Calculated properties

Q: What does MACE-MPA-0 (machine-learned potential) give for BaN₃Ti₂ (Immm) (remark: without LO-TO splitting)?
A: The highest optical phonon frequency at Γ is 460 cm^-1.

Task: estimate the GGA-PBEsol result for AgAu₅ (Cmmm) (ε_[010] = +1%, uniaxial) (remark: without LO-TO splitting).
Answer: highest optical phonon frequency at Γ 158 cm^-1

Task: estimate the r²SCAN+rVV10 result for Hf₂S₄Se₂Ti (P3̄m1) (remark: without LO-TO splitting).
Answer: highest optical phonon frequency at Γ 342 cm^-1

Task: estimate the optPBE-vdW result for AgLaO₂ (R3̄m) (remark: without LO-TO splitting).
Answer: highest optical phonon frequency at Γ 549 cm^-1

Q: What does GGA-PBEsol give for AgRhTi₄ (P4/mmm) (remark: without LO-TO splitting)?
A: The highest optical phonon frequency at Γ is 329 cm^-1.

Task: estimate the HISS result for Al₃Ni₂Ta (Cmmm) (lattice fixed to that of Ti₂TaAl₃) (remark: without LO-TO splitting).
Answer: highest optical phonon frequency at Γ 313 cm^-1

Experimentally, AgAlO2 (3-layer polytype, R-3m) has a highest zone-centre phonon of 711 cm⁻¹ (powder, Raman).
Task: estimate the GGA-PBEsol result for AgAlO₂ (I4̄2d) (remark: without LO-TO splitting).
Answer: highest optical phonon frequency at Γ 808 cm^-1

Task: estimate the PET-OMat-S (machine-learned potential) result for GeSiW (P3₂12) (lattice fixed to that of TaSiGe) (remark: without LO-TO splitting).
Answer: highest optical phonon frequency at Γ 331 cm^-1

Task: estimate the r²SCAN result for CoFePt₄Ta₂ (Cmmm) (lattice fixed to that of Ta₂FeCoNi₄) (remark: without LO-TO splitting).
Answer: highest optical phonon frequency at Γ 339 cm^-1

Task: estimate the GGA-PBEsol result for Nb4Ir (I4/m) (remark: without LO-TO splitting).
Answer: highest optical phonon frequency at Γ 266 cm^-1

Task: estimate the r²SCAN result for Ti3Pt (P63/mmc) (remark: without LO-TO splitting).
Answer: highest optical phonon frequency at Γ 319 cm^-1

Task: estimate the GGA-PBEsol result for B2 CoHf (Pm3̄m) (remark: not the ground state; without LO-TO splitting).
Answer: highest optical phonon frequency at Γ 173 cm^-1

Q: What does HSE give for LaMgNi2Ga2 (P-3m1) (at 3 GPa) (remark: without LO-TO splitting)?
A: The highest optical phonon frequency at Γ is 318 cm^-1.

Task: estimate the GGA-PBEsol result for ordered Hg₀.₈Mg₀.₂S₀.₈Te₀.₂ (Imm2) (remark: without LO-TO splitting).
Answer: highest optical phonon frequency at Γ 341 cm^-1

Task: estimate the r²SCAN result for Al₂O₆Sr₃ (I4/mmm) ((001) biaxial strain, ε = +1.6%) (remark: without LO-TO splitting).
Answer: highest optical phonon frequency at Γ 753 cm^-1

Q: What does HSE give for defect chalcopyrite Ga₂MnS₄ ((001) biaxial strain, ε = -3%) (remark: without LO-TO splitting)?
A: The highest optical phonon frequency at Γ is 369 cm^-1.